Simulation summary

- Fe2O3 [P21/c]: r2SCAN+U density 5.16 g/cm³, energy above competing phases 53 meV/atom; vs experiment: Fe2O3 (α (hematite), R-3c): density = 5.26 g/cm³
- RaAu [Cmcm], wavelength: 633, thickness: 10: PBEsol, for the best-conducting or the mean polarisation (remark: above a zero of ε1 at 3.79 eV that is too damped to count) energy of the lowest plasmon for the best-conducting or the mean polarisation 6.84 eV
- Ba3W2O9 [Cm]: r2SCAN meta-GGA volume 14.3 Å³ per atom; vs experiment: Ba3W2O9 (R-3c): volume = 14.77 Å³/atom (diffraction)
- SrBi₇Te₂ [R-3m]: r2SCAN meta-GGA largest atomic moment 0.08 μB, magnetisation 0.01 T, size of the spin polarisation at Fermi level 33 %, lead of parallel spins over the best other order 0.0 meV per magnetic atom